First-principles data

Formula; Case; Functional; Remark; Result; observed
a-InGaZnO (In:Ga:Zn = 5:1:6); "O vacancy (charge +1; the missing O was bonded to 1 In and 3 Zn; nearest metals In at 1.6 Å, Zn at 2.0 Å, Zn at 2.2 Å, Zn at 2.6 Å and Zn at 3.0 Å)"; r2SCAN; "not checked against measurements; a learned potential made the glass; this form is never the stable one in HSE06"; "standard deviation of the full EPR spectrum due to In, Ga and H hyperfine splittings 268.7 mT; rms EPR linewidth ΔB_rms (whole pattern, In, Ga and H hyperfine structure, top-contributing nucleus left out) 8.3 mT; normalized participation ratio of the spin density (~160-atom cell) 0.061"; -
Al(CH3CH(CH2)CH3)(Me-amd) adsorbed on Al/Co-terminated CoAl(110); Me-amd: N,N'-dimethylacetamidinate; optB88-vdW//rev-vdW-DF2; the same calculation in rev-vdW-DF2 missed its lab check; ΔEf [Al(s), CH4(g), NH3(g), H2(g) reference] 3.51 eV; -
pristine W(110); "(cyclopentadienyl)tris(dimethylamido)hafnium adsorbed on a full inhibitor layer of aniline (bound by aniline → C6H6N* + ½ H2; 2.0 per nm²), less one molecule per cell,, 1.48 nm² cell"; transition-state theory on r2SCAN+rVV10; "not checked against measurements; with estimated vibrations"; "Arrhenius E_des for intact molecular desorption at 250 °C 2.32 eV; log10 of the desorption prefactor of the molecularly adsorbed species in s⁻¹ at 250 °C 24.0; log10 k_des (k_des in s⁻¹) for desorption of the intact molecule at 150 °C -3.7; log10 k_des (k_des in s⁻¹) for desorption of the intact molecule at 250 °C 1.6; log10 k_des (k_des in s⁻¹) for desorption of the intact molecule at 350 °C 5.2"; -
CH3CH(CH3)NC(CH3)NC(CH2)CH2 on Cu(111); -; rev-vdW-DF2; -; "adsorbate net charge from Bader charge analysis -0.71 e; ΔΦ upon adsorption (1 adsorbate per 1.41 nm²) -1.15 eV; highest harmonic vibrational frequency of the adsorbate 3111 cm^-1"; -
gas-phase electron-impact dissociative ionization e + IrCl(CO)2 → Ir(CO)2⁺ + Cl + 2e; -; PBE0-D3(BJ)//ωB97X-D3(BJ); "not checked against measurements; a ground state's spin is unsure"; thermochemical reaction threshold ΔE(0 K) 12.45 eV; -
gaseous GaF(NH2); name: amidofluorogallium; r2SCAN-D4//ωB97X-D3(BJ); not checked against measurements; "vertical IE 9.21 eV; adiabatic ionization potential 7.99 eV; VEA 1.54 eV; adiabatic electron affinity Eea 1.98 eV; vertical electron detachment energy of the anion 2.33 eV"; -
transfer of one Cl atom from adsorbed cyclo[CH(SiCl2)CHCHCHCH] to the surface, giving cyclo[CH(SiCl)CHCHCHCH]*, on the silicon-terminated (10-12) facet of TaSi2; -; r2SCAN+rVV10//rev-vdW-DF2; not checked against measurements; ΔE of reaction with adsorbates at infinite separation -0.22 eV; -
the gas-phase reaction SiH3Me + HF → SiH3F + CH4; -; transition-state theory on CCSD(T)//PBE0-D3(BJ); "not checked against measurements; the barrier from the reactants' complex may be much higher"; "log10 k_eff (s⁻¹) per molecule at 100 Pa co-reactant pressure and 200 °C -14.6; log10 k_eff (s⁻¹) per molecule at 100 Pa co-reactant pressure and 300 °C -11.5; log10 k_eff (s⁻¹) per molecule at 100 Pa co-reactant pressure and 400 °C -9.3"; -
CuAu-type NbIr; -; PBEsol; the lattice has imaginary phonons at 295 K in one or more functionals; "unit-cell parameter a 2.8408 Å; c-axis lattice parameter 3.8559 Å"; a = 2.848, c = 3.863 Å (diffraction)
interstitial H in amorphous In-Ga-Zn oxide (In:Ga:Zn = 4:1:1); charge -1, as a hydroxyl whose O is bonded to In at 2.15 Å, In at 2.16 Å, with the next O 2.15 Å from H; r2SCAN; "a learned potential made the glass; this method's wavenumbers just missed their lab check"; "harmonic O-H stretching frequency 3522 cm^-1; d_O-H 0.978 Å; Bader net charge on hydrogen 0.61 e"; -
Mo(110), with half a layer of O in threefold hollows (2×1); "N atom (in H3N2; bonded to 2 H and N, and to Mo of the surface) of the adsorbed product of the step N2H4 → NHNH2* + H* (N2H4 dissociates at a bond to H), coverage 0.89 per nm²"; RPBE ΔSCF on r2SCAN+rVV10 geometries; the product may have lower forms; EB(N 1s) (EF = 0, calibrated to one experimental line) 400.62 eV; -
amorphous oxide of In and Zn in the atomic ratio 1:3; "O atom (bonded to 2 In and 2 Zn; 2.88 Å from the defect) at an O vacancy holding one H (charge +1; as H on metal; the missing O was bonded to 2 In and 1 Zn; nearest metals Zn at 1.8 Å, In at 2.1 Å, Zn at 2.7 Å, In at 2.7 Å and Zn at 2.9 Å)"; LAK on r2SCAN geometries; "such values missed their lab check; a learned potential made the glass; includes a lasting rearrangement of the glass"; ¹⁷O QCC (C_Q) -2.35 MHz; -